* CoAu2Pd in P4/mmm: r²SCAN total magnetic moment per atom 0.52 μ_B/atom
* C10H12P2O4 in P-1: r2SCAN+D3(BJ) conduction-band effective mass 1.55 m_0
* Ba2HgMoO6 in Fm-3m: LDA G_VRH 36.95 GPa, Hill Young's modulus EH 102.0 GPa, c11 199.7 GPa, c12 112.5 GPa, c44 33.10 GPa
* TiSiGe in Amm2: HISS computed E_gap 0.00 eV
* Co5Ni6Al in Immm: GGA-PBEsol density of states within about 0.4 eV of the Fermi energy 1.096 states/eV per atom, spin polarization around the Fermi energy -62.68 %, largest single-site spin moment (m_max) 1.722 μ_B
* Sc3In in Pm-3m: MACE-MPA-0 (machine-learned potential) G_VRH 43.04 GPa, Hill Young's modulus EH 103.2 GPa, c11 95.52 GPa, c12 37.78 GPa, c44 56.25 GPa, polycrystalline Poisson's ratio ν (Hill average) 0.199
* KTaO3 in Pm-3m, relaxed from P4mm: WC energy relative to the Pm-3m phase 0.00 meV/atom, polycrystalline Poisson's ratio ν (Hill average) 0.238, polycrystalline P-wave velocity 7.304 km/s, polycrystalline shear wave velocity 4.281 km/s, Debye temperature derived from elastic moduli 605.4 K; vs expt.: Poisson's ratio = 0.27, Debye temperature = 594 K (cubic perovskite, from elastic constants)
* Ti4VN4 in I4/m: PET-OMat-S (machine-learned potential) B0 236 GPa
* In2B2NAs3 in Amm2, at 9 GPa: MVS computed E_gap 0.00 eV
* Ag2HgSiSe3Te in Cm: r²SCAN V/N 27.1 Å^3/atom
* ordered Cd0.75Hg0.25S0.75Se0.25 in Amm2: Stillinger-Weber (force field) (remark: without LO-TO splitting) maximum zone-center phonon frequency (no LO-TO splitting) 366 cm-1
* ordered Na0.25Li0.75TaO3 in Im-3: DD-r2SCANH computed E_gap 5.07 eV
* MgV5O12 in C2, -1% [100] uniaxial strain: MACE-MPA-0 (machine-learned potential) total energy per atom referenced to zero strain 0.239 meV/atom, uniaxial stress σ (positive in tension) -0.524 GPa
* Au5Pd in P4/mmm: GGA-PBEsol c33 198.2 GPa, c44 49.01 GPa, polycrystalline Poisson's ratio ν (Hill average) 0.421, polycrystalline P-wave velocity 3.475 km/s, polycrystalline shear wave velocity 1.284 km/s, Debye temperature derived from elastic moduli 170.2 K
* Ti5Pb3 in Cmmm: GGA-PBEsol V/N 19.0 Å^3/atom
* LaLu2O4 in Cmcm: vdW-DF-cx (remark: doubtful: it includes the strain energy of another functional's geometry) E_form -3.51 eV atom⁻¹
* CrPt12Zn3 in P4/mmm, (001) plane strained biaxially by -1%: HSE06 V/N 14.6 Å^3/atom
* Mg4GaSn5 in P4/mmm: TPSS density of states within about 0.2 eV of the Fermi energy 0.421 states/eV per atom
* C8H7BrO2Ru in P-1, at p = 4 GPa: vdW-DF2 computed minimum direct band gap 2.180 eV
* CoIn3 in P42/mnm, (100) plane strained biaxially by -0.8%: PET-MAD-S 1.6 (machine-learned potential) total energy per atom referenced to zero strain 1.050 meV/atom, direction-averaged in-plane stress σip (positive for tension) -1.047 GPa
* Mg3In2Sn3 in Immm: PET-OMAD-S (machine-learned potential) (remark: without LO-TO splitting) maximum zone-center phonon frequency (no LO-TO splitting) 198 cm-1
* Pb6S2SeTe3 in Pmmm, (001) plane strained biaxially by -0.75%: HSE06 computed E_gap 0.34 eV
* HgBr in I4/mmm: HSE06+D3 V/N 31.9 Å^3/atom; vs expt.: volume = 30.00 Å³/atom (diffraction)
* ordered Sn0.25Ge0.25Si0.5N in I-4: r²SCAN V/N 12.7 Å^3/atom